Computed values

With DFT-PBEsol, we obtain for ordered KInI0.5Br2.5 (#1) a volume of 36.4 Å³/atom.

With r2SCAN+rVV10, we obtain for Si2C3 (#160) a volume of 9.7 Å³/atom.

Calculations on C4H12Br4FeAs (#216) with r2SCAN+rVV10 yield a volume of 15.0 Å³/atom.

With rVV10, we obtain for C10F8 (#14) (external pressure of 1.5 GPa) a volume of 11.0 Å³/atom. Experimentally, C10F8 (P21/c) at ambient pressure has a volume of 11.76 Å³/atom (100 K, diffraction).

Calculations on ordered Ta3Te1.5S0.5 (#38) (external pressure of 4 GPa) with rev-vdW-DF2 yield a volume of 20.4 Å³/atom.

With DFT-r2SCAN, we obtain for Y2TaCo2 (#71) (+1.5% biaxial strain parallel to (001)) a volume of 19.5 Å³/atom.

With MACE-MPA-0 (machine-learned potential), we obtain for Ga6N2P3As (#156) a volume of 18.1 Å³/atom.

With PET-OMat-S (machine-learned potential), we obtain for Sc3As2Se (P-3m1) (+0.5% uniaxial strain along [11-20]) a volume of 20.8 Å³/atom.

With DFT-PBEsol, we obtain for Cs2PbO2 (#2) a volume of 27.9 Å³/atom.

Calculations on MnIr5 (#65) with PET-OMat-S (machine-learned potential) yield a volume of 14.1 Å³/atom.

With GFN1-xTB (tight binding), we obtain for BAl6P2As5 (Imm2) a volume of 20.2 Å³/atom.

Calculations on Al2TeO6 (#162) (-3% biaxial strain parallel to (11-20)) with PET-OMAD-S (machine-learned potential) yield a volume of 9.2 Å³/atom.

Calculations on NaCdF3 (#221) with PET-MAD-S 1.6+D3(BJ) (machine-learned potential) yield a volume of 16.2 Å³/atom.

Calculations on KF2H (R-3m) with DFT-r2SCAN yield a volume of 16.9 Å³/atom. Experimentally, KF2H (I4/mcm) has a volume of 13.68 Å³/atom (diffraction).

Calculations on CaCoSn (#129) with PET-OMat-S (machine-learned potential) yield a volume of 22.5 Å³/atom.

Calculations on Zr3Ni4Si3Ge (#44) with DFT-PBEsol yield a volume of 14.1 Å³/atom.